Computed values

compound  symmetry  system  functional  result  measured
Fe₃Pd₂Pt₂Ni  P4/nmm  m/n superlattice, m = 2, n = 2  r2SCAN  density of states within about 0.4 eV of the Fermi level 0.626 states/eV per atom; spin polarisation near the Fermi level -56.61 %; largest spin moment on one atom 3.462 μB; orbital moment of the most magnetic element 0.059 μB  -
AlB2-type TaB₂  P6/mmm  -  BEEF-vdW  bulk modulus 306 GPa  bulk modulus = 336.3 GPa (AlB2-type hexagonal, powder, equation of state from high-pressure X-ray diffraction)
CoRhPt₄  Cmmm  m/n superlattice, m = 1, n = 1  PBEsol+DMFT  computed band gap 0.00 eV  -
Ca₂Ag₃Ga  R3̄m  -  PBEsol  formation energy -0.34 eV/atom  -